Computed values

| compound | symmetry | case | method | remark | result | expt. |
|---|---|---|---|---|---|---|
| ZrBeC | P63/mmc, no. 194 | - | DFT-PBEsol | - | phonon-limited resistivity at 300 K along the best direction 6.27 μΩ cm; ratio of the highest to the lowest resistivity by direction 1.30; phonon-limited resistivity at 77 K by Ziman's formula 0.41 μΩ cm; rise of the phonon-limited resistivity with temperature at 300 K 0.477 % per K; Drude lifetime of the electrons at 300 K 38.8 fs; plasma energy in PBEsol 4.31 eV | - |
| Bi2Te3-type In2Te3 | R-3m | - | DFT-r2SCAN | - | root-mean-square Fermi velocity 6.66 10⁵ m/s; plasma frequency along a 2.48 eV; plasma frequency along b 2.48 eV; plasma frequency along c 3.36 eV | - |
| (NH4)6Zn6RhF21 | R-3, no. 148 | - | r²SCAN+rVV10 | - | computed band gap 2.61 eV | - |
| Cu6Sn4Si6P12S | I-43m, no. 217 | - | DFT-r2SCAN | - | density 4.38 g/cm³; energy above competing phases 33 meV/atom; cohesive energy 3.93 eV/atom | - |
| Mg3VO4 | Pm-3m, no. 221 | temperature: 300 | Boltzmann equation in the hybrid HSE06 | without scattering by spins | mean lattice thermal conductivity in HSE06 at 300 K 44.2 W/(m K); lattice thermal conductivity in its worst direction at 300 K by the Boltzmann equation in HSE06 44.25 W/(m K); ratio of the best direction's lattice thermal conductivity to the worst's at 300 K by the Boltzmann equation in HSE06 1.00 | - |
| Cs5Tl3Ni8Cr12O48 | R3, no. 146 | temperature: 300 | Boltzmann equation in r²SCAN+U | without scattering by spins | mean lattice thermal conductivity at 300 K by the Boltzmann equation in r2SCAN+U 0.78 W/(m K); lattice thermal conductivity in its worst direction at 300 K by the Boltzmann equation in r2SCAN+U 0.76 W/(m K); ratio of the best direction's lattice thermal conductivity to the worst's at 300 K by the Boltzmann equation in r2SCAN+U 1.05 | - |
| Al5C3N | P63/mmc, no. 194 | - | r²SCAN+rVV10 | - | shear modulus 125 GPa; Young's modulus 304 GPa | - |
| CuNiO2 | C2/m, no. 12 | temperature: 300 | Boltzmann equation in r²SCAN+U | - | mean width of the phonons, as a share of their frequency, at 300 K by the Boltzmann equation in r2SCAN+U 1.36 %; share of the lattice thermal conductivity that is tunnelling between modes at 300 K by the Boltzmann equation in r2SCAN+U 0.67 % | - |
| Ni4VO4(PO4)F2 | Cc, no. 9 | - | r²SCAN+U | - | shear modulus 52 GPa; Young's modulus 137 GPa | - |
| Au8Si3(011) | Ibam, no. 72 | - | DFT-r2SCAN | - | surface energy 0.24 J/m² | - |
| Dy5S7 | C2/m | - | r²SCAN+rVV10, from the Fermi surface | - | mean plasma frequency 2.24 eV | - |
| Li5Cr2V5O12 | P1, no. 1 | - | r²SCAN+U | - | largest atomic moment 2.40 μB; magnetisation 0.00 T; lead of parallel spins over the best other order -102 meV per magnetic atom | - |
| Y2InN | Cmcm, no. 63 | - | DFT-r2SCAN | - | volume 20.5 Å³ per atom | - |
| RhBi3(001) | Pnma, no. 62 | - | r²SCAN+rVV10 | - | work function 3.94 eV | - |
| neighborite (sodium magnesium trifluoride) | - | - | DFT-r2SCAN | - | volume 11.1 Å³ per atom | volume = 11.31 Å³/atom (diffraction) |
| Sm4Ti3O12 | R-3, no. 148 | temperature: 300 | DFT-HSE06 | - | lattice thermal conductivity along c at 300 K by the Boltzmann equation in HSE06 1.48 W/(m K) | - |
| wurtzite aluminium arsenide | - | - | DFT-HSE06 | - | magnetic moment 0.00 μB per atom | - |
| LiLuFeH6 | F-43m, no. 216 | - | DFT-r2SCAN | - | formation energy -0.53 eV per atom | - |
| HfSn2SeS3 | Pnma, no. 62 | - | TASK | - | computed excess of the least direct gap over the band gap in TASK 0.00 eV | - |
| BaZn3O4 | Cmcm, no. 63 | - | DFT-r2SCAN | - | formation energy -1.91 eV per atom | - |
| Y2HfS5(011) | Pnma, no. 62 | - | r²SCAN+rVV10 | - | surface energy 0.86 J/m² | - |
| Cs2In2TeS3 | Cm, no. 8 | - | DFT-HSE06 | - | computed least direct gap 3.04 eV | - |
| BaCa2WO6 | R3, no. 146 | temperature: 300 | Boltzmann equation in PET-MAD, on a structure that the potential relaxed and DFT didn't | - | mean lattice thermal conductivity at 300 K by the Boltzmann equation in a learned potential 2.92 W/(m K); lattice thermal conductivity in its best direction at 300 K by the Boltzmann equation in a learned potential 3.10 W/(m K); lattice thermal conductivity in its worst direction at 300 K by the Boltzmann equation in a learned potential 2.56 W/(m K); ratio of the best direction's lattice thermal conductivity to the worst's at 300 K by the Boltzmann equation in a learned potential 1.21; mean lattice thermal conductivity with one isotope of each element at 300 K by the Boltzmann equation in a learned potential 2.93 W/(m K); mean width of the phonons, as a share of their frequency, at 300 K by the Boltzmann equation in a learned potential 3.16 % | - |
| Bi2Sb2Te3 | R-3m, no. 166 | - | r²SCAN+D4 | - | formation energy -0.09 eV per atom | - |
| Ag3Sn2Si3P6 | I-43m, no. 217 | - | r²SCAN+rVV10 | - | formation energy -0.17 eV per atom | - |
| ZrTi3O8 | P2/c, no. 13 | - | DFT-HSE06 | - | static dielectric constant 31.7 | - |
| cubic trihafnium tetranitride | - | carriers: electrons | full matrix elements in PBEsol, on HSE06's bands | - | electron mobility from full matrix elements 400 cm²/(V s) | - |
| NaTaO2 | P-6m2, no. 187 | wavelength: 589 | HSE06 with independent particles, at long wavelengths | - | long-wave refractive index by independent particles on HSE06's bands 2.50; long-wave birefringence by independent particles on HSE06's bands 0.775 | - |
| CdZn2MoN4 | Pmn21, no. 31 | - | DFT-HSE06 | - | computed least direct gap 3.48 eV | - |
| ScGa2RhO6 | P-1, no. 2 | - | DFT-r2SCAN | - | magnetic moment 0.00 μB per atom | - |
| 4Hb-tantalum disulphide | - | - | rev-vdW-DF2 | - | density 7.15 g/cm³; energy above competing phases -6 meV/atom; states at Fermi level 0.53 per eV per atom | TaS2 (hexagonal): density = 6.86 g/cm³ (298 K) |
| NaPbPt6O8 | Pm-3, no. 200 | - | DFT-r2SCAN | - | phonon-limited resistivity at 300 K 15.7 μΩ cm | - |